Computed values

When the (100) face of Li$_{2}$BaGeO$_{4}$ (space group I$\bar{4}$2m, tetragonal) (13.4 Å slab) is calculated with HISS+SOC, the calculated VBM–CBM gap is 5.30 eV. Experiment gives bulk CoPS (pyrite-type derivative, tetragonal) a band gap of 0.4 eV (298 K). When the (010) face of cobalt phosphosulphide (space group Pmn2$_{1}$, orthorhombic) (13.1 Å slab) is calculated with HISS, the calculated VBM–CBM gap is 0.00 eV. We ran HISS on the (001) face of MnSe$_{2}$O$_{5}$ (space group C2/c, monoclinic) (12.7 Å slab) and found that its calculated VBM–CBM gap is 4.58 eV. We ran LDA on ZrTaNi$_{4}$Si$_{4}$ (space group Cmmm, orthorhombic) and found that its calculated VBM–CBM gap is 0.00 eV. We ran PBEsol on a (100) film of Ti3PdAl2 (about 10 Å thick ({110} on the underlying tetragonal axes), with Zn for the outermost Al) and found that its calculated VBM–CBM gap is 0.00 eV. When a (110) film of Nb8Pt (about 14 Å thick, with Ta for the outermost Nb) is calculated with HSE06, the calculated VBM–CBM gap is 0.00 eV. We ran PBEsol on the (110) face of V$_{4}$CrMn$_{3}$ (space group P4/mmm, tetragonal) (6.0 Å slab) (remark: doubtful) and found that its calculated VBM–CBM gap is 0.00 eV. When the (010) face of Al$_{2}$NP (space group Cm, monoclinic) (8.7 Å slab) is calculated with HISS, the calculated VBM–CBM gap is 2.30 eV. We ran HSE06 on the (100) face of TaNbIn (space group I4mm, tetragonal) (8.7 Å slab) and found that its calculated VBM–CBM gap is 0.00 eV. When HfNi5 (space group F-43m) is calculated with PBEsol, the calculated VBM–CBM gap is 0.00 eV. When a 2D slab of CaPS$_{3}$ (space group R$\bar{3}$, rhombohedral) (3 monolayers) is calculated with HSE06+D3, the calculated VBM–CBM gap is 3.95 eV. When the (11$\bar{2}$0) face of Co$_{4}$ZnGa$_{3}$ (space group R$\bar{3}$m, rhombohedral) (10.0 Å slab) is calculated with HISS, the calculated VBM–CBM gap is 0.00 eV. In experiments on bulk PbSnS2 (Pnma), the optical gap is 1.05 eV. When a 2D slab of PbSnS$_{2}$ (space group P2$_{1}$/c, monoclinic) (3 monolayers) is calculated with r2SCAN+rVV10, the calculated VBM–CBM gap is 1.51 eV. When the (101) face of CaY$_{4}$Rh$_{5}$ (space group P4/mmm, tetragonal) (10.0 Å slab) is calculated with PBEsol, the calculated VBM–CBM gap is 0.00 eV. We ran HISS on a (110) film of Ti2ZnGe3 (about 8 Å thick (on the ordered crystal's own axes), with Zr for the outermost Ti) and found that its calculated VBM–CBM gap is 0.00 eV. When the (010) face of Mg$_{7}$Zn$_{2}$Al$_{2}$ (space group C2/m, monoclinic) (8.2 Å slab) is calculated with PBEsol, the calculated VBM–CBM gap is 0.00 eV. When the (010) surface of BaCaSn (space group Pnma) (10.5 Å film) is calculated with HISS, the calculated VBM–CBM gap is 0.78 eV. When Cu$_{2}$SiTe$_{3}$ (space group Cm, monoclinic) is calculated with N12, the calculated VBM–CBM gap is 0.00 eV. We ran PBEsol on the (010) face of Pb$_{6}$Se$_{5}$ (space group C2/m, monoclinic) (12.6 Å slab) (remark: doubtful: the gap is so narrow that the bands may be crossed or inverted) and found that its calculated VBM–CBM gap is 0.08 eV. Measurements on bulk AlN (phase not stated) find a band gap of 6.28 eV (5 K, direct, optical absorption). When the (110) surface of AlN (space group P42/mnm) (13.1 Å film) is calculated with HSE06, the calculated VBM–CBM gap is 3.61 eV. When the (11-20) surface of SrCa2Zn2Ga2 (space group R-3m) (9.0 Å film) is calculated with HSE06, the calculated VBM–CBM gap is 0.00 eV. In the lab, In0.8Ga0.2As (alloy, zinc blende, F-43m) shows a band gap of 0.51 eV (film, 300 K, photoluminescence). We ran HSEsol on the (100) face of In$_{4}$GaAs$_{5}$ (space group I$\bar{4}$, tetragonal) (19.0 Å slab) and found that its calculated VBM–CBM gap is 1.19 eV. We ran PBEsol on the (100) face of SrMg$_{2}$O$_{3}$ (space group Immm, orthorhombic) (10.0 Å slab) and found that its calculated VBM–CBM gap is 2.39 eV. We ran HLE16 on the (010) surface of RbKSe5 (space group Cm) (16.8 Å film) and found that its calculated VBM–CBM gap is 1.19 eV.